With r2SCAN+U, we obtain for ZrCr$_{2}$SbO$_{8}$ (Cmmm) an average QTAIM charge of Cr of 2.02 e, an average QTAIM charge of Zr of 2.72 e, an average QTAIM charge of Sb of 3.10 e and an average QTAIM charge of O of -1.23 e. With r2SCAN, we obtain for RhNi$_{2}$CaB (P4/mmm) a nearest-neighbour bond length d(Ni–B) of 1.99 Å, a nearest-neighbour bond length d(Rh–B) of 2.07 Å and a nearest-neighbour bond length d(Ca–Rh) of 2.81 Å. Calculations on Tl$_{2}$B$_{2}$S$_{5}$ (Cmcm) with r2SCAN+rVV10 yield an energy above hull (E$_{hull}$) of 8 meV per atom, a cohesion energy of 4.13 eV atom⁻¹, a D$_{calc}$ of 4.62 g/cm^3 and a ΔH$_{f}$ (incl. SOC) of -0.462 eV atom⁻¹. With r2SCAN, we obtain for Rh$_{6}$LaGeSb$_{3}$ (P-6m2) a n(La 5d) per atom summed over filled states of 2.3, a centre of gravity of the occupied La 5d states with respect to the Fermi energy of -3.18 eV, a n(La 4f) per atom summed over filled states of 0.2, a centre of gravity of the occupied La 4f states with respect to the Fermi energy of -2.07 eV, a n(Rh 4d) per atom summed over filled states of 8.4 and a centre of gravity of the occupied Rh 4d states with respect to the Fermi energy of -2.69 eV. With r2SCAN, we obtain for Al$_{4}$Ga$_{3}$Sr$_{2}$Si (P-4m2) an average Bader volume per Sr atom of 19.3 Å^3, an average Bader volume per Ga atom of 29.8 Å^3, an average Bader volume per Al atom of 13.5 Å^3 and an average Bader volume per Si atom of 29.1 Å^3. With r2SCAN, we obtain for AlAg$_{2}$Ca$_{3}$ (P4/mmm) an average QTAIM charge of Ca of 1.32 e, an average QTAIM charge of Ag of -1.30 e and an average QTAIM charge of Al of -1.35 e. With r2SCAN, we obtain for Rh$_{5}$NbSc$_{2}$B$_{2}$ (P4/mbm) a n(Sc 3d) per atom summed over filled states of 1.7, a centre of gravity of the occupied Sc 3d states with respect to the Fermi energy of -3.05 eV, a n(Nb 4d) per atom summed over filled states of 4.0, a centre of gravity of the occupied Nb 4d states with respect to the Fermi energy of -3.52 eV, a n(Rh 4d) per atom summed over filled states of 8.2 and a centre of gravity of the occupied Rh 4d states with respect to the Fermi energy of -3.60 eV. Calculations on PbSrCs$_{2}$Sb$_{2}$ (Ibam) with r2SCAN+rVV10 yield a calculated E$_{g}$^dir of 0.70 eV and a calculated band gap including spin-orbit coupling of 0.60 eV. Calculations on C6H8O4Zn (P-1) with r2SCAN+rVV10 yield a single-crystal elastic constant C44 of 9.5 GPa, a single-crystal elastic constant C55 of 9.7 GPa, a single-crystal elastic constant C66 of 13.7 GPa, a single-crystal elastic constant C14 of 0.0 GPa, a single-crystal elastic constant C15 of 1.9 GPa and a single-crystal elastic constant C16 of 7.7 GPa. With r2SCAN, we obtain for SrCuAu4In2 (R-3m) a hyperbolic spectral bandwidth Δ(ħω) of 0.07 eV and an average interband ε₂ between 800 and 2500 nm of 27. Calculations on ZrUTl$_{2}$O$_{6}$ (Fm-3m) with r2SCAN yield a n(U 5f) per atom summed over filled states of 2.4, a mean energy of the filled uranium 5f states measured from the valence band edge of -2.92 eV, a n(Zr 4d) per atom summed over filled states of 1.7, a mean energy of the filled zirconium 4d states measured from the valence band edge of -4.13 eV, a n(O 2p) per atom summed over filled states of 4.7 and a mean energy of the filled oxygen 2p states measured from the valence band edge of -3.00 eV. Calculations on Au$_{6}$Cu$_{5}$Hf (Immm) with r2SCAN yield an enthalpy of formation of -0.15 eV atom⁻¹. Calculations on C$_{13}$H$_{18}$BrNO (P2$_{1}$) with r2SCAN+rVV10 yield a n(N 2p) per atom summed over filled states of 3.5, a mean energy of the filled nitrogen 2p states measured from the valence band edge of -3.75 eV, a n(Br 4p) per atom summed over filled states of 5.0 and a mean energy of the filled bromine 4p states measured from the valence band edge of -2.32 eV. Calculations on Cs3Dy2ScTe6 (C2/m) with r2SCAN+rVV10 yield a m$_{h}$* along a of 0.36 m_0, a hole effective mass along b of 0.36 m_0 and a hole effective mass perpendicular to the ab plane of 2.9 m_0. Calculations on AsPoBr (P3m1) with r2SCAN+rVV10 yield an electron DOS mass m$_{de}$ of 0.18 m_0, a conduction-band effective DOS at 300 K of 1.9e+18 cm⁻³, an energy distance from the lowest conduction band to the next of 0.92 eV, a m$_{h}$ of 0.24 m_0, a density of states effective mass of holes of 0.43 m_0 and an effective valence band density of states (300 K) of 7.2e+18 cm⁻³. Calculations on half-Heusler TiRhSb (F-43m) with r2SCAN yield a n(Ti 3d) per atom summed over filled states of 2.8, a mean energy of the filled titanium 3d states measured from the valence band edge of -1.72 eV, a n(Rh 4d) per atom summed over filled states of 8.4, a mean energy of the filled rhodium 4d states measured from the valence band edge of -2.98 eV, a n(Sb 5s) per atom summed over filled states of 1.5 and a mean energy of the filled antimony 5s states measured from the valence band edge of -10.05 eV. Calculations on BaAuNpO6 (C2) with r2SCAN yield a hole effective mass along b of 2.2 m_0, a hole effective mass perpendicular to the bc plane of 3.5 m_0 and a c-axis hole mass m$_{h}$,c of 10 m_0. Calculations on Cu4ZnIn (F-43m) with r2SCAN yield a calculated band gap of 0.00 eV. Calculations on GaLaC (C2/m) with r2SCAN yield a n(La 5d) per atom summed over filled states of 1.9, a centre of gravity of the occupied La 5d states with respect to the Fermi energy of -2.73 eV, a n(La 4f) per atom summed over filled states of 0.1, a centre of gravity of the occupied La 4f states with respect to the Fermi energy of -2.33 eV, a n(Ga 4s) per atom summed over filled states of 1.0 and a centre of gravity of the occupied Ga 4s states with respect to the Fermi energy of -6.81 eV. With r2SCAN+U, we obtain for Cu$_{2}$KH$_{3}$P$_{2}$O$_{8}$F$_{2}$ (C2/m) a Néel temperature of 2.0 K, a T$_{MF}$ of 3.2 K, a Weiss temperature of 0.83 K, a bandwidth of the spin-wave dispersion of 2.5 meV, a maximum magnon velocity v$_{max}$ of 0.70 km/s and a minimum spin-wave velocity of 0.11 km/s. With r2SCAN, we obtain for PaEuO$_{4}$ (R-3m) a μ_0M_s of 0.87 T. Calculations on Eu$_{2}$KSi$_{4}$O$_{10}$F (P2$_{1}$/c) with r2SCAN yield an atomic volume of 14.4 A^3/atom. In the lab, it shows a volume of 14.60 Å³/atom (diffraction). Calculations on In$_{2}$TlBr$_{2}$Cl (I4/mmm) with r2SCAN+rVV10 yield an energy above hull (E$_{hull}$) of 75 meV per atom, a cohesion energy of 2.82 eV atom⁻¹, a D$_{calc}$ of 5.11 g/cm^3 and a ΔH$_{f}$ (incl. SOC) of -0.796 eV atom⁻¹. Calculations on Al$_{2}$LaBa$_{3}$O$_{8}$ (P2/c) with r2SCAN yield an effective mass of electrons of 8.60 m_0. With r2SCAN, we obtain for IrCaBa$_{3}$O$_{6}$ (R-3c) a magnetic moment per atom of 0.09 μ_B/atom. With r2SCAN, we obtain for the 155Gd Mössbauer effect in GdSO$_{4}$F (Pnma) a Gd Mössbauer isomer shift with respect to a source in SmPd$_{3}$ of 0.62 mm/s, a Mössbauer quadrupole coupling of gadolinium of -5.86 mm/s, a main component V$_{zz}$ of the EFG tensor at Gd of -13.3 ×10²¹ V/m² and an EFG asymmetry parameter η at the Gd site of 0.11. With r2SCAN+U, we obtain for SrVO$_{5}$P (C2/c) an effective mass of electrons of 4.10 m_0. With HSE06, we obtain for CaCs$_{2}$Br$_{3}$Cl (Immm) a calculated band gap of 5.81 eV. Calculations on Al$_{2}$Rh$_{2}$Ca (P4/nmm) with r2SCAN yield an unscreened Drude plasma energy of 3.84 eV, a smallest principal Drude plasma energy ħω_p of 2.65 eV, a lowest plasmon frequency of 13.81 eV, a plasmonic FOM (−Re ε/Im ε) at 633 nm of 0.46, a solar absorptance of an opaque sample of 35 % and a light transmittance τ$_{v}$ of a 10 nm layer of 27 %. With r2SCAN, we obtain for Al$_{12}$Ru$_{4}$Dy$_{3}$ (P6$_{3}$/mmc) a Dy local moment (4f moments not included) of 0.05 Bohr magnetons. Calculations on LiCuMn2O6 (Cm) with r2SCAN+U yield a nearest-neighbour bond length d(Cu–O) of 1.84 Å, a nearest-neighbour bond length d(Mn–O) of 1.84 Å and a nearest-neighbour bond length d(Li–O) of 1.96 Å. With r2SCAN+rVV10, we obtain for ULiRbSe$_{3}$ (Cmcm) a magnitude of e²qQ/h at the Li site of 0.043 MHz and a highest-frequency Li NQR line of 0.025 MHz.